Simulation summary

Calculations on LiZnP in F-43m with B3LYP yield a lattice parameter a of 5.804 Å. In the lab, it shows a = 5.76 Å.
With revPBE, we obtain for Cs2SnP2Se6 in P21/c (remark: it relaxed far from the starting structure) a V/N of 40 Å³/atom. When it is measured, the volume is 32.97 Å³/atom (293 K, diffraction).
Calculations on Pd3Li2B in P4_332 with r2SCAN+D3 yield a V/N of 13 Å³/atom. Experiment gives Pd3Li2B (P4332) a volume of 12.83 Å³/atom (diffraction).
Calculations on spinel Cr2CoO4 in Fd-3m with HSE06+D3 (remark: D3 may have made this false) yield a spin magnetic moment of Co of 2.49 μ_B and a spin magnetic moment of Cr of 2.45 μ_B.
Calculations on Cu2CaBa2Tl2O8 in I4/mmm with PBE0 yield a spin magnetic moment of Cu of 0.65 μ_B.
With HSE06 hybrid DFT, we obtain for half-Heusler CoTiSb a lattice parameter a of 5.815 Å. Measurements on it find a = 5.882 Å (half-Heusler, MgAgAs type, ceramic, 300 K, X-ray powder diffraction with Ge standard).
With r2SCANh, we obtain for barite-type KClO4 an ε_s of 6. In experiments on it, the static permittivity is 5.9 (orthorhombic).
Calculations on CoB in Pnma with r2SCAN meta-GGA yield a lattice parameter a of 5.115 Å and a unit-cell parameter c of 3.882 Å. Measurements on it find a = 5.247, b = 3.045, c = 3.954 Å (Guinier powder XRD, on the paper's own axes).
Calculations on trirutile-type Ta2NiO6 with rVV10 yield a spin magnetic moment of Ni of 1.55 μ_B. Experimentally, Ta2NiO6 (P42/mnm) has an ordered moment of 1.93 μB (for Ni, at 2 K, by neutron diffraction, on a powder).
With AM05, we obtain for alpha-Sm in R-3m a longitudinal sound speed c_l of 3.01 km s⁻¹, a transverse elastic wave velocity of 1.77 km s⁻¹ and a Debye temperature (Θ_D) of 183 K. In the lab, Sm (R-3m) shows a longitudinal speed of sound of 2.875 km/s (293 K), a transverse speed of sound of 1.618 km/s (293 K) and a Debye temperature of 169 K (compiled low-temperature limit).
Calculations on antifluorite Mg2Sn in Fm-3m with HSE06 hybrid DFT yield a formation enthalpy of -0.2 eV atom⁻¹. Experiment gives it a formation enthalpy of -76.57 kJ/mol (antifluorite, 300 K).
Calculations on Eu in Im-3m with vdW-DF2 yield a longitudinal sound speed c_l of 2.15 km s⁻¹, a transverse elastic wave velocity of 1.22 km s⁻¹ and a Debye temperature (Θ_D) of 108 K. In the lab, Eu (phase not stated) shows a Debye temperature of 118 K (from elastic constants, at 0 K).
With rev-vdW-DF2, we obtain for mullite-type Mn2BiO5 a spin magnetic moment of Mn of 2.96 μ_B.
With DFT (PBEsol), we obtain for green phase CuEr2BaO5 (remark: of the electrons alone, at long wavelengths) a refractive index (RI) of 2.66 and a birefringence Δn of 0.658.
With MACE-MPA-0 (a learned potential that was trained on PBE), at its own relaxed structure and not DFT's, we obtain for rutile TiO2 a formation enthalpy of -2.9 eV atom⁻¹. Experiment gives it a formation enthalpy of -944 kJ/mol (rutile, 298 K).
With revTPSS, we obtain for B4C in Cm a compression modulus of 242 GPa. When B4C (rhombohedral, R-3m) is measured, the bulk modulus is 254 GPa (298 K).
With PET-MAD (a learned potential that was trained on r2SCAN), at its own relaxed structure and not DFT's, we obtain for hexagonal Laves phase Os2La a V/N of 19 Å³/atom. In the lab, Os2La (Fd-3m) shows a volume of 19.29 Å³/atom (diffraction).
Calculations on ZnBi2B2O7 in Pba2 (at the r²SCAN equilibrium geometry) with HSE06 with spin-orbit coupling yield a theoretical direct band gap of 3.66 eV.
Calculations on Sn2BaS5 in Pccn (r2SCAN+rVV10 optimized structure) with LC-ωPBE yield a theoretical band gap of 7.2 eV. Measurements on Sn2BaS5 (orthorhombic) find a band gap of 2.35 eV (single crystal, approximate value).
Calculations on tetragonal TlSe in I4/mcm (on the r2SCAN+rVV10 structure) with HSE06 hybrid DFT yield a theoretical band gap of 0.5 eV. Experiment gives TlSe (I4/mcm) a band gap of 0.74 eV (298 K).
With r2SCAN+rVV10, we obtain for YInO3 in P63cm a formation enthalpy of -2.9 eV atom⁻¹.
Calculations on γ-CuBr (at the r²SCAN equilibrium geometry) with AFQMC, under hydrostatic pressure (remark: in a supercell of 8 atoms, carried to the infinite crystal by the RPA) yield a compression modulus of 47 GPa. When CuBr (F-43m) is measured, the bulk modulus is 36.6 GPa (powder, high-pressure neutron diffraction).
Calculations on PdSc in Pm-3m with B3LYP yield a V/N of 19 Å³/atom. Experiment gives PdSc (Pm-3m) a volume of 17.69 Å³/atom (diffraction).
With r2SCAN+rVV10, we obtain for TaCl3 in C2/m a cohesive energy E_coh of 4.57 eV atom⁻¹.
Calculations on Mn3Al2Si3O12 in Ia-3d with MS2 yield a formation enthalpy of -2.6 eV atom⁻¹. Experiment gives it a formation enthalpy of -5695 kJ/mol, or -2.951 eV/atom (polycrystal).
With r2SCANh, we obtain for Cs4GeP4Se12 in Pca2_1 a theoretical band gap of 2.4 eV. In experiments on Cs4GeP4Se12 (orthorhombic), the band gap is 2.0 eV.
Calculations on alpha-LiIO3 with PBE+D3 yield an optical dielectric constant of 3.95. In experiments on it, the electronic permittivity is 3.06 (along c, measured optical dielectric tensor).
Calculations on xenotime YbPO4 with B3LYP yield a formation enthalpy of -3.0 eV atom⁻¹. In the lab, it shows a formation enthalpy of -1937 kJ/mol (powder, 298 K, oxide-melt drop solution calorimetry).
With r2SCAN+D3, we obtain for monazite EuPO4 a net spin moment of 1.0 μB/atom.
Calculations on 3R-InAgO2 (at the r²SCAN equilibrium geometry) with evGW0 yield a theoretical direct band gap of 2.92 eV. Measurements on it find a smallest direct gap of 3.0 eV (3-layer polytype, powder, diffuse reflectance).
Calculations on OsO4 in C2/c with DFT (PBEsol) yield a formation enthalpy of -1.0 eV atom⁻¹. Experiment gives it a formation enthalpy of -93.4 kcal/mol (298 K, yellow form).
With DFT (PBEsol), we obtain for bismuthinite (Bi2S3) (remark: of the electrons alone, at long wavelengths) a refractive index (RI) of 3.91 and a birefringence Δn of 0.457.